Computed values

| compound | space group | case | measured | functional | remark | result |
|---|---|---|---|---|---|---|
| AgAl2Se4 | P-42m | - | - | r2SCAN+D4 | - | enthalpy of formation -0.7 eV per atom |
| Ag12Zn3Sn | P4/mmm | - | - | r2SCAN | - | mean density of states in a window of roughly ±0.4 eV centred on EF 0.245 states/eV per atom |
| V2Sn2S5Se3 | Pm | - | - | HSE06+D3(BJ) | - | total magnetic moment per atom 0.2 Bohr magnetons per atom |
| PbMn2F6 | P-31m | - | - | LMBJ | - | total magnetic moment per atom 1.1 Bohr magnetons per atom |
| Mg4Zn3CdS8 | C2 | - | - | PBEsol | - | calculated direct band gap 2.491 eV |
| Hf3Co2Ag3 | P-62m | - | - | SevenNet-0 (machine-learned potential) | - | lowest zone-centre optic mode frequency (negative when imaginary) 67.08 cm⁻¹ |
| zirconium germanate | P4/nbm | (001)-plane biaxial strain: -1% | - | HSE06 | - | ε⊥ (normal to the (001) plane) 0.605 % |
| Ni2Ti3Cu3Al2 | Pm | - | - | MACE-MPA-0 (machine-learned potential) | without LO-TO splitting | top zone-centre optical mode 348 cm⁻¹ |
| ReSTe | P63mc | - | - | rev-vdW-DF2 | - | elastic stiffness c33 54.87 GPa; elastic stiffness c44 15.84 GPa; ν (Hill average) 0.268 |
| Sc4AsTe4 | I4/m | - | - | WC | - | mean density of states in a window of roughly ±0.2 eV centred on EF 0.404 states/eV per atom |
| Heusler HfCo2Sn | Fm-3m | - | net moment = 0.502 μB/atom (or 2.15 when corrected for impurity phases, extrapolated to 0 K, by SQUID magnetometry, on an arc-melted, annealed sample) | WC | - | total magnetic moment per atom 0.5 Bohr magnetons per atom |
| Nb3Au | P4/nmm | constrained to the Nb3Cu lattice | - | MGGAC | - | mean density of states in a window of roughly ±0.2 eV centred on EF 0.774 states/eV per atom |
| Fe2In | P-3m1 | - | - | PBEsol | - | bulk modulus 148 GPa |
| Mn6C | P-31m | - | - | MACE-MPA-0 (machine-learned potential) | without LO-TO splitting | top zone-centre optical mode 605 cm⁻¹ |
| ScPdLiAl | I-4m2 | - | - | BEEF-vdW | - | bulk modulus 88 GPa |
| ReSnTeS2Se | Cm | +1.5% biaxial strain in the (010) plane | - | PBEsol | - | mean density of states in a window of roughly ±0.4 eV centred on EF 0.419 states/eV per atom; energy relative to the unstrained structure 2.572 meV per atom; mean biaxial stress (tension positive) 1.168 GPa |
| PuIn | P4/mmm | - | - | PBEsol+D3(BJ)-ATM | - | mean density of states in a window of roughly ±0.4 eV centred on EF 2.113 states/eV per atom; DOS spin polarization near EF 73.81 %; maximum spin magnetic moment on a single atom 5.071 μ_B |
| NbMo2CrN4 | P3m1 | 14% unlike-species pairs, P3m1 ordering | - | PBEsol | - | mean density of states in a window of roughly ±0.4 eV centred on EF 0.545 states/eV per atom; energy measured from that of the P3m1 ordering with an unlike-pair fraction of 9% -3.363 meV per atom |
| ZrCuAl | Imma | - | - | PBEsol | doubtful: two programs disagree under PBEsol | mean density of states in a window of roughly ±0.2 eV centred on EF 0.946 states/eV per atom; maximum spin magnetic moment on a single atom 0.384 μ_B |
| Ba2TaO4 | I4/mmm | -0.8% uniaxial deformation along [001] | - | r2SCAN | - | mean density of states in a window of roughly ±0.2 eV centred on EF 0.293 states/eV per atom; energy relative to the unstrained structure 0.581 meV per atom; tension-positive uniaxial stress -1.536 GPa |
| Ca7Bi3O2 | I4/mmm | - | - | HSEsol | - | calculated energy band gap 0.0 eV |
| CaLaFe4Si4 | P4/mmm | constrained to the CaLaFe4Ge4 lattice | - | r2SCAN | - | mean distance to the closest neighbouring atom 2.467 angstrom; mean Si-site bond distance (CN = 4) 2.253 angstrom |
| Mn2Au4Zn3 | C2/m | - | - | PBEsol | - | mean density of states in a window of roughly ±0.2 eV centred on EF 0.493 states/eV per atom; DOS spin polarization near EF -34.25 %; maximum spin magnetic moment on a single atom 3.837 μ_B |
| Ge3Si6C5 | R3m | at 1 GPa | - | r2SCAN+rVV10 | - | mean density of states in a window of roughly ±0.4 eV centred on EF 0.279 states/eV per atom |
| fergusonite lutetium tantalate | C2/c | - | - | HSE06 | - | calculated energy band gap 5.7 eV |
| MgHgSe2 | Cm | - | - | PBEsol+D3(BJ) | doubtful: it includes the strain energy of another functional's geometry | configurational energy (Cm ordering taken as zero) 0.440 meV per atom |
| Sn2TiSe6 | P-31m | - | - | r2SCAN+rVV10 | - | enthalpy of formation -0.7 eV per atom |
| copper germanium selenide | Cc | -0.5% uniaxial deformation along [100] | unstrained Cu2GeSe3 (Cc): volume = 21.48 Å³/atom (293 K, diffraction) | PBEsol | - | cell volume per atom 21 Å^3/atom |
| Ni3Pt4Cu | P4/mmm | +2% uniaxial strain along [001] | - | r2SCAN | doubtful | orbital part of the moment on the most strongly magnetic element 0.042 μ_B; energy relative to the unstrained structure 2.440 meV per atom; tension-positive uniaxial stress 2.858 GPa |
| silicon dioxide | P6322 | -3% uniaxial deformation along [1-100] | unstrained SiO2 (P3221): volume = 12.55 Å³/atom (diffraction) | PBEsol | doubtful: the cell's symmetry or starting geometry may have kept it from a lower structure | cell volume per atom 15 Å^3/atom |
| LaRuIrAsP | C222 | - | - | LDA | - | mean density of states in a window of roughly ±0.4 eV centred on EF 0.523 states/eV per atom |
| NbCu2 | P6/mmm | - | - | PBEsol | - | enthalpy of formation 0.0 eV per atom |